Calculated properties

According to DD-RSH-CAM, Y2SnSe4 (space group No. 12) has a calculated Eg^dir of 2.069 eV.

According to r2SCAN meta-GGA, CuGaSe2 (space group I-42d) (on the lattice of CuInSe2) (remark: doubtful: the gap is so narrow that the bands may be crossed or inverted) has a calculated Eg^dir of 0.092 eV. In the lab, unstrained CuGaSe2 (chalcopyrite, I-42d) shows a band gap of 1.68 eV (300 K).

At the DFT (PBEsol) level, Be2SnGeP4 (space group No. 82) (remark: doubtful) shows a static dielectric constant κ of 12.7.

At the HSE06 hybrid DFT level, Au (space group Fm-3m) (-1.5% biaxial strain in the (111) plane) shows a calculated Eg of 0.00 eV. As measured, unstrained Au (Fm-3m) has a band gap of 0 eV (a metal, no gap).

According to HISS+SOC, BiSbV2O8 (space group No. 3) has a calculated Eg^dir of 3.869 eV.

At the SevenNet-0 (machine-learned potential) level, SrCd2F6 (space group No. 162) shows an elastic constant C44 of 28.97 GPa, a highest Γ-point phonon frequency of the simulation cell of 388.2 1/cm, a ν_VRH of 0.355, a polycrystalline P-wave velocity of 4.310 km s⁻¹, a vt (polycrystal) of 2.046 km s⁻¹ and a θD from elastic constants of 264.8 K.

At the SCAN0 level, ZrGeO4 (space group No. 119) shows a calculated Eg of 5.80 eV.

According to DFT-LDA, InGa3Al2P6 (space group No. 156) has a me* of 0.18 m_e.

According to DFT (PBEsol), MoGe2 (space group Fddd) (on the lattice of TiGe2) has a calculated Eg of 0.00 eV. Experimentally, unstrained MoGe2 (phase not stated) has a band gap of 0 eV (metallic, no gap).

At the HSE06 hybrid DFT level, BaYAgSe3 (space group No. 63) shows a calculated Eg of 2.15 eV.

At the DFT-LDA level, CdB2PbO6 (space group No. 148) (+2.4% biaxial strain in the (10-10) plane) shows a calculated Eg^dir of 1.711 eV.

At the DD-PBE0 level, AsVO4 (space group No. 141) shows a calculated Eg of 2.23 eV.

At the r2SCAN-L level, Cu2STe (space group P-4m2) (+2.4% biaxial strain in the (100) plane) shows a density of states N(E) averaged over approximately EF ± 0.2 eV of 0.699 states/eV per atom, an average band velocity magnitude at EF of 4.230 10⁵ m/s, an energy relative to the unstrained structure of 6.686 meV/atom and an average of the two in-plane principal stresses (tension taken as positive) of 1.925 GPa.

At the r2SCAN+rVV10 level, BaCu2GeSe4 (space group No. 23) shows an enthalpy of formation of -0.80 eV atom⁻¹.

At the DFT (PBEsol) level, Ru2CuAl (space group No. 99) shows a θD from elastic constants of 477.8 K.

According to r2SCAN meta-GGA, CsKH2O2 (space group No. 1) has a static dielectric constant κ of 8.4.

At the r2SCAN meta-GGA level, CuCd2InSe4 (space group No. 8) (+2% biaxial strain in the (010) plane) shows a lowest optical phonon frequency at Γ (imaginary shown as negative) of 38.49 1/cm.

At the DFT-LDA level, CuSiO3 (space group No. 51) (-1% biaxial strain in the (001) plane) (remark: not the ground state) shows a calculated Eg of 0.00 eV. In experiments on unstrained CuSiO3 (dehydrated dioptase, R-3), the band gap is 3.52 eV (powder, 300 K, UV-VIS reflectance).

At the PET-OMAD-S (machine-learned potential) level, Na2HgGeSe4 (space group No. 121) shows an atomic volume of 23.6 Å^3/atom.

At the r2SCAN meta-GGA level, BaPAs (space group No. 11) shows a density of 4.844 g/cm3, a mean nearest-neighbour distance of 2.664 Å, a lattice parameter along the a axis of 4.954 Å, a unit-cell parameter b of 3.789 Å, a lattice constant c of 8.927 Å and a β (conventional cell) of 95.60 °.

At the DFT (PBEsol) level, Sc4PdNi2Cu (space group No. 166) shows an enthalpy of formation of -0.53 eV atom⁻¹.

At the DFT (PBEsol) level, Rb2NaLiZn2O4 (space group No. 8) shows an average ε∞ of 3.631 and an isotropically averaged refractive index n(λ → ∞) of 1.906.

At the DFT (PBEsol) level, BeCdZn2Te4 (space group No. 160) shows an elastic constant C13 of 30.03 GPa, an elastic constant C33 of 97.93 GPa, an elastic constant C44 of 19.19 GPa, a ν_VRH of 0.303, a polycrystalline P-wave velocity of 3.726 km s⁻¹ and a vt (polycrystal) of 1.982 km s⁻¹.

According to r2SCAN meta-GGA, CaPbF6 (space group No. 225) has a lowest optical phonon frequency at Γ (imaginary shown as negative) of -30.19 1/cm, an average ε∞ of 1.973, an isotropically averaged refractive index n(λ → ∞) of 1.405 and an optical birefringence (extraordinary minus ordinary) of 0.000.